We ran PBE+D3(BJ) on beta′-ZnAg and found that its incompressibility is 111 GPa.

When tetragonal KGeI2Br (P4/mmm) is calculated with AM05, the incompressibility is 22 GPa.

We ran WC on WC-type VN (P-6m2) and found that its incompressibility is 360 GPa. Measurements on VN (B1, Fm-3m) find a bulk modulus of 268 GPa (film on MgO substrate, may not reflect bulk value).

When alpha-AlF3 (at the lattice parameters of GaF3) is calculated with r2SCAN meta-GGA, the incompressibility is 29 GPa. When unstrained AlF3 (R-3c) is measured, the bulk modulus is 53.06 GPa (powder, 295 K, diamond-anvil X-ray diffraction).

When Cu2ZnSnS4 (I-42m) is calculated with r2SCAN meta-GGA, the incompressibility is 77 GPa. When Cu2ZnSnS4 (ordered kesterite, I-4) is measured, the bulk modulus is 74 GPa (300 K, high-pressure powder XRD).

When trigonal GaIn2P2Sb (P3m1) is calculated with PET-MAD-S 1.6+D3(BJ) (machine-learned potential), the incompressibility is 61 GPa.

We ran PET-OMat-S (machine-learned potential) on YGa2AlN4 (Pm) and found that its incompressibility is 145 GPa.

We ran PET-OMat-S (machine-learned potential) on hexagonal PbZnPd4 (P-6m2) and found that its incompressibility is 126 GPa.

We ran MACE-MPA-0 (machine-learned potential) on rhombohedral GaAlSc2O6 (R3) and found that its incompressibility is 183 GPa.

We ran PBE+D3 on hexagonal AlBNAs (P-6m2) and found that its incompressibility is 71 GPa.

We ran EAM (force field) on TiAl3 (Pmm2) and found that its incompressibility is 107 GPa. When TiAl3 (I4/mmm) is measured, the bulk modulus is 97 GPa (ultrasonic pulse echo).

We ran PBE+D3(BJ) on BiTeF (P63mc) and found that its incompressibility is 34 GPa.

We ran DFT (PBE) on wurtzite AlN (P6_3mc) and found that its incompressibility is 193 GPa. As measured, it has a bulk modulus of 220 GPa (wurtzite).

When tetragonal TaCrC2 (P4/mmm) is calculated with DFT (PBE), the incompressibility is 271 GPa.

We ran r2SCAN meta-GGA on chalcopyrite MgSiAs2 (I-42d) and found that its incompressibility is 66 GPa.

When rhombohedral ordered AlP0.6As0.4 (R3m) is calculated with PET-MAD-S 1.6 (machine-learned potential), the incompressibility is 75 GPa.

We ran DFT (PBE) on Fe3Sn (Fm-3m) and found that its incompressibility is 144 GPa.

We ran DFT-LDA on CsCl-type AlRu and found that its incompressibility is 233 GPa. In the lab, it shows a bulk modulus of 208 GPa.

When MgZnO2 (Pmm2) is calculated with rigid-ion Morse (force field), the incompressibility is 136 GPa.

When orthorhombic Al2Cu2Co (Imm2) is calculated with EAM (force field) (remark: doubtful: it relaxed to a cell whose proportions differ from the given one's by over 8%), the incompressibility is 89 GPa.

When cubic ordered Al0.25In0.75Bi (P-43m) is calculated with DFT (PBEsol), the incompressibility is 36 GPa.

We ran SevenNet-0 (machine-learned potential) on orthorhombic Ti2ZrTaO8 (Cmm2) and found that its incompressibility is 196 GPa.

We ran DFT (PBEsol) on cubic AlLa3 (Pm-3m) (at the lattice parameters of La3Sn) and found that its incompressibility is 38 GPa.

We ran PET-OMat-S (machine-learned potential) on monoclinic AlTiIn4As5P (Cm) and found that its incompressibility is 54 GPa.